Computed values

delafossite AgInO2 (R-3m), Y substituting for In, 1 in 7; HSE06 hybrid DFT; computed maximum bandgap in the neighbourhood of the Fermi energy 1.943 eV; computed gap between the highest occupied and lowest unoccupied levels 1.943 eV [experiment: AgInO2 (R-3m): optical gap 2.1 eV (from a Tauc plot, at an unstated temperature, by diffuse reflectance, on a powder)]
CuCrO$_{2}$ (copper chromium oxide) (No. 63), neutral V$_{\mathrm{O}}$ defect, 32-atom cell; DD-RSH-CAM; computed maximum bandgap in the neighbourhood of the Fermi energy 2.930 eV; computed gap between the highest occupied and lowest unoccupied levels 2.930 eV; total spin moment m$_{s}$ of the cell 0.000 Bohr magnetons; highest spin moment of any atom 2.718 Bohr magnetons [experiment: undoped CuCrO2 (R-3m): band gap 3.2 eV]
ZnN$_{6}$ (zinc nitride) (No. 5), F$_{\mathrm{N}}$ defect (site 4 of 8), 2.78% F; DSH; computed maximum bandgap in the neighbourhood of the Fermi energy 5.818 eV; computed gap between the highest occupied and lowest unoccupied levels 5.818 eV; total spin moment m$_{s}$ of the cell 2 Bohr magnetons; highest spin moment of any atom 0.622 Bohr magnetons
Ga$_{2}$AlN$_{3}$ (gallium aluminum nitride) (No. 115), neutral V$_{\mathrm{N}}$ defect (site 2 of 3), 48-atom cell; HSE06 hybrid DFT (remark: doubtful: the run may have ended in a false, metastable or unconverged electronic or spin state); computed maximum bandgap in the neighbourhood of the Fermi energy 2.561 eV; total spin moment m$_{s}$ of the cell 0.000 Bohr magnetons; highest spin moment of any atom 0.000 Bohr magnetons [experiment: Ga2AlN3 (alloy, P63mc): band gap 4.09 eV (film, photoluminescence peak)]
Cd$_{3}$ZnS$_{2}$Se$_{2}$ (No. 35); HSE06 hybrid DFT; computed maximum bandgap in the neighbourhood of the Fermi energy 1.884 eV; computed gap between the highest occupied and lowest unoccupied levels 1.884 eV
LuPb$_{2}$SbO$_{6}$ (No. 12); TPSSh; computed maximum bandgap in the neighbourhood of the Fermi energy 3.066 eV; computed gap between the highest occupied and lowest unoccupied levels 3.066 eV
HgZn$_{2}$SSe$_{2}$ (No. 44); HSE06 hybrid DFT; computed maximum bandgap in the neighbourhood of the Fermi energy 1.411 eV; computed gap between the highest occupied and lowest unoccupied levels 1.411 eV
massicot (PbO), Pd$_{\mathrm{Pb}}$ defect, 1 in 16; HSE06 hybrid DFT; computed maximum bandgap in the neighbourhood of the Fermi energy 2.586 eV; computed gap between the highest occupied and lowest unoccupied levels 2.586 eV [experiment: undoped PbO (massicot (β), Pbcm): band gap 2.8 eV (approximate value)]
B$_{5}$N$_{3}$P$_{2}$ (No. 44), C$_{\mathrm{N}}$ defect (site 2 of 2), 1 in 21; HSE06 hybrid DFT (remark: doubtful: the cell isn't fully relaxed); computed maximum bandgap in the neighbourhood of the Fermi energy 0.376 eV; computed gap between the highest occupied and lowest unoccupied levels 0.000 eV
Cs2K2CdP2 (R-3m); B3PW91; computed maximum bandgap in the neighbourhood of the Fermi energy 1.807 eV; computed gap between the highest occupied and lowest unoccupied levels 1.807 eV
MgSnSi$_{2}$O$_{6}$, neutral V$_{\mathrm{O}}$ defect (next to 1 Mg and 2 Si) in a sheet, 30-atom cell; HSEsol; computed maximum bandgap in the neighbourhood of the Fermi energy 2.954 eV; computed gap between the highest occupied and lowest unoccupied levels 2.954 eV
In$_{5}$Ga$_{3}$TeSe$_{7}$ (No. 6); HSE06+D3(BJ); computed maximum bandgap in the neighbourhood of the Fermi energy 1.270 eV; computed gap between the highest occupied and lowest unoccupied levels 1.270 eV